Simulation summary

compound & space group & system & experiment & method & remark & result \\
\hline
rutile TiO2 & P42/mnm, No. 136 & - & formation enthalpy = -3.261 eV/atom (298 K, CODATA review of thermochemical data) & DFT-PBEsol & - & formation enthalpy -3.11 eV/atom \\
YPt2Ga2 & I4/mmm & (100) surface, 8.3 Å film & - & DFT-PBE & - & average nearest-neighbour interatomic distance 2.595 Å; film thickness (nucleus to nucleus) 6.942 Å; minimum atomic pair distance r_min 2.471 Å \\
Ga3Te2Se & C2/m & Ge substituting for Ga (next to 1 Ga, 2 Se and 1 Te), 1 in 18 & - & DFT-PBE & doubtful: it includes the strain energy of another functional's geometry & energy of substitution 1.21 eV \\
SnSi2Ge3 & I-4m2, No. 119 & - & - & DFT-PBE & - & formation enthalpy 0.07 eV/atom \\
MgCoGeO4 & Imma & Sn substituting for Ge, 1 in 4 & - & DFT (r2SCAN) & - & total spin magnetic moment of the cell 0.000 μB; largest local spin magnetic moment μ_spin 2.434 μB \\
Sb2Se3 & Pnma, No. 62 & 2D form, N = 2 layers & Sb2Se3 (orthorhombic, Pbnm setting, Pnma): ionisation energy = 5.13 eV ((100) face, XPS valence band edge and secondary electron cut-off) & DFT (LDA) & - & IP 5.22 eV \\
Hf3ZrS8 & P-3m1, No. 164 & Ta substituting for Hf (site 1 of 2), 1/9 substitution & - & hybrid DFT (HSE06) & - & calculated energy gap between occupied and unoccupied states 0.000 eV \\
TaNbRu6 & P4/mmm, No. 123 & Ir substituting for Ru (next to 8 Ru and 4 Ta), 1/24 substitution & - & optB88-vdW & - & density of states within about 0.4 eV of the Fermi energy 1.100 states/eV per atom \\
pyrite-type PdSe2 & - & (001) facet, film thickness 6.2 Å & - & DFT-PBE & - & density of states within about 0.2 eV of the Fermi energy 0.245 states/eV per atom \\
InAlGa2P4 & Cm, No. 8 & (010) facet, film thickness 5.9 Å & - & HSE06@PBE & - & IP 6.07 eV \\
CdPbO2 & P21/m & (010) surface, 8.0 Å film & - & HSE06@PBE & - & electron affinity 2.88 eV \\
orthorhombic InS & - & (001) facet, film thickness 3.9 Å & bulk InS (orthorhombic, Pnnm): band gap = 2.07 eV (4.2 K) & r²SCAN+D4 & - & calculated energy gap 1.79 eV \\